DFT results

* tellurium disulfide (TeS2) [#5], (100) in-plane biaxial strain of +1.2%: GW (G₀W₀@r2SCAN) calculated band-gap energy 1.8 eV
* 2H-molybdenum ditelluride [#194]: HSE03 calculated band-gap energy 1.0 eV [observed: band gap 1.0 eV (2H)]
* SnGe [#53], [010] axis strained uniaxially by -1%: r²SCAN calculated band-gap energy 0.0 eV
* InAl3N4 [#156], [0001] axis strained uniaxially by +2%: HSE calculated band-gap energy 2.4 eV
* Sb2GeO5 [Cmc21]: GGA-PBEsol calculated band-gap energy 2.3 eV
* beryllium telluride (BeTe) [#136], [110] axis strained uniaxially by -1%: r2SCAN+D4 calculated band-gap energy 2.2 eV [observed: unstrained BeTe (zinc blende, F-43m): band gap 2.8 eV (300 K, indirect, optical reflection)]
* MgZnO2 [#65], (001) in-plane biaxial strain of +1.5%: HSE calculated band-gap energy 3.7 eV [observed: MgZnO2 (alloy, P63mc): band gap 4.5 eV (film)]
* MgHfN2 [#166]: HSE calculated band-gap energy 2.2 eV
* MgZnTe2 [R3m], +0.75% biaxial strain in the (0001) plane: DD-r2SCANH calculated band-gap energy 2.5 eV
* YAgTiS4 [Imma], on the lattice of YAgHfS4: GGA-PBEsol (remark: doubtful: the gap is so narrow that the bands may be crossed or inverted) calculated band-gap energy 0.1 eV
* Ti4Mo [#87]: PBEsol+DMFT calculated band-gap energy 0.0 eV
* RbKBr2 [Fm-3m]: LDA calculated band-gap energy 4.1 eV
* CsAuS2 [#127], using the RbAuS2 cell parameters: vdW-DF calculated band-gap energy 1.0 eV
* WNi3 [#223]: HISS calculated band-gap energy 0.0 eV
* PdIn [#191]: r²SCAN calculated band-gap energy 0.0 eV [observed: PdIn (B2, Pm-3m): band gap 0 eV (a metal, no gap)]
* Ti2W2C3 [#44]: r2SCAN+D3(BJ)-ATM+SOC calculated band-gap energy 0.0 eV
* BaO [P42/mnm]: r²SCAN calculated band-gap energy 2.0 eV [observed: BaO (cubic, Fm-3m): band gap 3.8 eV (300 K)]
* LaLu3Te4F4 [#44]: DD-PBE0+SOC calculated band-gap energy 1.3 eV
* Mo2PtCo [#25]: HSE calculated band-gap energy 0.0 eV
* ScAu4 [#87], [110] axis strained uniaxially by +0.8%: r²SCAN calculated band-gap energy 0.0 eV
* RhTi3 [Pm-3m], on the lattice of RhAl3: r²SCAN calculated band-gap energy 0.0 eV
* Ca2MgS3 [#164]: r²SCAN calculated band-gap energy 3.0 eV
* BaLiSn [#194]: vdW-DF-C09 calculated band-gap energy 0.0 eV
* HfTiRuPtSb2 [#9], [010] axis strained uniaxially by +2.4%: HSE calculated band-gap energy 1.5 eV